Computed values

At the HSE level, Pb₃SSeSnTe₂ (Pm) (Pm-ordered, unlike-pair fraction 20%) shows a V/N of 30.8 Å^3/atom.
According to SevenNet-0+D3(BJ) (machine-learned potential), AgGaS₂Se₂Zn₂ (Cm) has a V/N of 22.1 Å^3/atom.
According to PET-OMat-S (machine-learned potential), Co2CuAl4 (C2/m) has a V/N of 13.6 Å^3/atom.
According to r²SCAN, MgSiO3 post-perovskite (Cmcm) (+2.4% uniaxial strain along [100]) has a V/N of 8.3 Å^3/atom. Experimentally, unstrained MgSiO3 (Pbca) has a volume of 10.42 Å³/atom (diffraction).
At the GGA-PBEsol level, InPd₃ (Pm-3m) (+1.2% biaxial strain parallel to (110)) shows a V/N of 15.8 Å^3/atom.
At the r²SCAN level, BaRh₃Sn₂ (P6/mmm) shows a V/N of 21.1 Å^3/atom.
According to rev-vdW-DF2, Mg₂Rh₂Sn (P-3m1) has a V/N of 18.5 Å^3/atom.
At the r2SCAN+D3(BJ) level, C₁₂H₁₄N₄O₂ (P2₁/c) (pressure: 6 GPa) shows a V/N of 7.0 Å^3/atom. Experimentally, C12H14N4O2 (P21/c) at ambient pressure has a volume of 9.33 Å³/atom (288 K, diffraction).
According to r²SCAN, MgPb₂S₅Sn₂ (R3m) (pressure: 8 GPa) has a V/N of 21.6 Å^3/atom.
According to GGA-PBEsol, AlMn₂Pd₃ (P4mm) (AFM, alternating (001) planes) has a V/N of 14.4 Å^3/atom.
According to r²SCAN, Ge₂NiZr (P4/nmm) has a V/N of 16.2 Å^3/atom.
At the MACE-MPA-0 (machine-learned potential) level, CaFeGe₂Ir (I-4m2) shows a V/N of 17.5 Å^3/atom.
At the r²SCAN level, CrRh5 (P4/mmm) shows a V/N of 13.4 Å^3/atom.
At the HSE12s level, Ru₇Ti₂ (Fmmm) shows a V/N of 14.2 Å^3/atom.
At the PET-OMat-S (machine-learned potential) level, C₂Mo₂N₃Ru₃ (R3m) (pressure: 16 GPa) shows a V/N of 9.7 Å^3/atom.
At the GGA-PBEsol level, karrooite (magnesium dititanate) (-0.8% biaxial strain parallel to (010)) shows a V/N of 11.2 Å^3/atom. As measured, unstrained MgTi2O5 (Cmcm) has a volume of 11.37 Å³/atom (diffraction).
According to MACE-MPA-0 (machine-learned potential), Ba2ZnAl (Imm2) (-0.75% biaxial strain in the (100) plane) has a V/N of 32.7 Å^3/atom.
At the r²SCAN level, PY₅ (R-3m) shows a V/N of 31.2 Å^3/atom.
At the HISS level, HfIrAu (Cmcm) shows a V/N of 17.6 Å^3/atom.
At the vdW-DF-cx level, BiAlCl6 (R-3) shows a V/N of 23.9 Å^3/atom. Measurements on BiAlCl6 (P21/c) find a volume of 29.79 Å³/atom (diffraction).
At the r²SCAN level, BFe₆Si₂ (P-62m) (+1.5% biaxial strain parallel to (0001)) shows a V/N of 10.8 Å^3/atom.
According to r2SCAN-L, AgIr₆Rh (P4/mmm) has a V/N of 14.8 Å^3/atom.
At the r²SCAN level, Nb₈Ru (I4/mmm) shows a V/N of 17.4 Å^3/atom.
According to r²SCAN, Lu6NiIn2 (P-62m) has a V/N of 25.3 Å^3/atom.
At the r2SCAN+D3(BJ) level, S₂TaTe₂Zr (P3m1) (-2.4% axial strain in the [1-100] direction) shows a V/N of 24.4 Å^3/atom.
At the GGA-PBEsol level, LiBr (lithium bromide) (P6₃mc) (pressure: 3 GPa) shows a V/N of 21.9 Å^3/atom. Measurements on LiBr (Fm-3m) at ambient pressure find a volume of 20.81 Å³/atom (diffraction).
According to r²SCAN, Sr2MgBi2 (Cmc21) has a V/N of 35.9 Å^3/atom.
According to MACE-MPA-0 (machine-learned potential), C₂HfSiZr₃ (Cmcm) has a V/N of 15.9 Å^3/atom.
According to rSCAN, As₂Cd₂CsK (P3m1) has a V/N of 35.7 Å^3/atom.
At the GGA-PBEsol level, NbNi₂ (I4/mmm) shows a V/N of 12.8 Å^3/atom.
According to r²SCAN, Au₂InSc₃ (P4/mmm) has a V/N of 20.5 Å^3/atom.
At the GGA-PBEsol level, Cu₃In₂Sb (Amm2) shows a V/N of 18.0 Å^3/atom.